Simulation summary

* spinel CoFe2O4: r2SCAN ρ_calc 5.29 g/cm3, cohesive energy of the solid 5.15 eV per atom, D(EF) 0.272 per eV per atom; vs experiment: density 5.3 g/cm³ (spinel)
* cubic O3PbPd in Fd-3m: PBEsol total magnetic moment per atom 0.0 μB per atom
* tetragonal Cd3Te4Tl2 in P-4m2: HSE06 computed energy band gap 1.4 eV
* CuCdMnSe6 in Pc: r2SCAN cell volume per atom 25 Å³/atom
* Cd5Ni2O8 in Immm: r²SCAN+U total magnetic moment per atom 0.0 μB per atom
* trigonal ordered MnBr1.5Cl0.5 in P-3m1: PBE total magnetic moment per atom 0.8 μB per atom
* CH4O2Se in P21: r²SCAN+D4 cell volume per atom 11 Å³/atom
* cubic Ni5Y in F-43m, no spin: PBE cell volume per atom 13 Å³/atom; vs experiment: Ni5Y (P6/mmm): volume 13.58 Å³/atom (diffraction)
* CoCu2Be2 in I4/mmm: PBE cell volume per atom 10 Å³/atom
* orthorhombic BaBr3Cs in Pnma: HSE06 computed minimum vertical gap between the valence and conduction bands 5.88 eV
* orthorhombic F6FeLiMg in Cmmm: PET-OMat, harmonic, on a structure that the potential relaxed and DFT didn't lowest Γ-point optical phonon frequency from a machine-learned potential (negative if imaginary) 66 cm⁻¹, highest zone-centre mode wavenumber from an ML force field neglecting LO/TO splitting 579 cm⁻¹, lowest cell-doubling zone-boundary phonon frequency (MLIP, imaginary modes shown as negative) 51 cm⁻¹, largest imaginary phonon frequency from a machine-learning potential (given as negative, 0 if none) 0 cm⁻¹, highest phonon frequency from a machine-learned interatomic potential 586 cm⁻¹, average vibrational frequency calculated with a machine-learned force field 291 cm⁻¹
* monoclinic ILi5O6 in C2/m: r2SCAN cell volume per atom 9 Å³/atom
* LiRh2P2 in I4/mmm: r2SCAN G-modulus 52 GPa, Young's modulus E 140 GPa
* trigonal RbSb in P3121: r²SCAN+rVV10 computed energy band gap 1.1 eV; vs experiment: RbSb (phase not stated): band gap 0.88 eV
* monoclinic GeO7Ta2 in C2: PBE cell volume per atom 13 Å³/atom
* hexagonal Au2CuIn3Sc3 in P-62m: r2SCAN total magnetic moment per atom 0.0 μB per atom